{"formula": "MgCd5Se3Te3", "sg": "Pm", "xc": "HSE06 hybrid DFT", "calculated minimum direct energy gap [eV]": 1.318}
{"formula": "Mo6RhPd", "sg": "Pm-3", "xc": "HSE06 hybrid DFT", "near-Fermi-level density of states (DOS, window half-width ≈ 0.2 eV) [states/eV per atom]": 0.868}
{"formula": "CH₈N₄O₄Te", "sg": "P-1, triclinic", "xc": "r²SCAN+D3(BJ)", "CBM effective mass [m₀]": 1.00}
{"formula": "Tl₂O₂ClBr", "sg": "Pmm2, orthorhombic", "xc": "SCAN+rVV10", "directional harmonic mean hole mass ⟨1/mh*⟩⁻¹ [m₀]": 1.634}
{"formula": "Fe₄Pt", "sg": "I4/m, tetragonal", "case": "uud state", "xc": "MGGAC", "net spin moment [μB per atom]": 0.73}
{"formula": "C₆H₁₀N₄O", "sg": "P-1, triclinic", "xc": "HSE06+D3", "lattice parameter along the a axis [Å]": 7.076, "lattice parameter b [Å]": 8.173, "c-axis length [Å]": 8.398, "ρ [g/cm3]": 1.223, "average nearest-neighbor distance [Å]": 1.116, "shortest N nearest-neighbour distance [Å]": 1.012}
{"formula": "AlGa3P2As2", "sg": "Cm", "xc": "PBEsol+D3", "calculated minimum direct energy gap [eV]": 1.282}
{"formula": "Pt4GeSi", "sg": "P4/mmm", "xc": "DFT-LDA", "near-Fermi-level density of states (DOS, window half-width ≈ 0.2 eV) [states/eV per atom]": 0.265}
{"formula": "Ta₂FeCu", "sg": "P4/mmm, tetragonal", "xc": "DFT (PBEsol)", "cell volume per atom [A^3/atom]": 14.3}
{"formula": "wolframite InNbO₄", "case": "ε_biax = +2% in the (001) plane, all other strains zero", "xc": "DD-RSH-CAM", "calculated band gap [eV]": 5.58}
{"formula": "TiW₂Al₅", "sg": "P4/mmm, tetragonal", "case": "+0.5% uniaxial strain parallel to [110]", "xc": "BEEF-vdW", "cell volume per atom [A^3/atom]": 15.4}
{"formula": "C₁₈H₁₀Cl₂N₂O₄", "sg": "P2₁/c, monoclinic", "case": "pressure: 6 GPa", "experiment": "C18H10Cl2N2O4 (P21/c) at ambient pressure: volume 10.73 Å³/atom (300 K, diffraction)", "xc": "SCAN+rVV10", "cell volume per atom [A^3/atom]": 8.2}
{"formula": "Li₂HgSiS₂Se₂", "sg": "Aem2, orthorhombic", "xc": "r2SCAN meta-GGA", "CBM effective mass [m₀]": 0.33}
{"formula": "BaPd₂Ga", "sg": "Pmmn, orthorhombic", "xc": "AM05", "near-Fermi-level density of states (DOS, window half-width ≈ 0.2 eV) [states/eV per atom]": 0.370}
{"formula": "W₂Pt₂AlCu", "sg": "P2₁/m, monoclinic", "case": "-2% (001) biaxial strain", "xc": "PET-OMAD-S (machine-learned potential)", "cell volume per atom [A^3/atom]": 14.2}
{"formula": "Y2Ag", "sg": "P-62m", "case": "at 1 GPa", "xc": "r2SCAN meta-GGA", "lattice parameter along the a axis [Å]": 7.539, "c-axis length [Å]": 4.953, "ρ [g/cm3]": 5.837, "average nearest-neighbor distance [Å]": 2.921, "shortest Y nearest-neighbour distance [Å]": 2.815, "longest Y bond length in the first coordination shell [Å]": 3.967}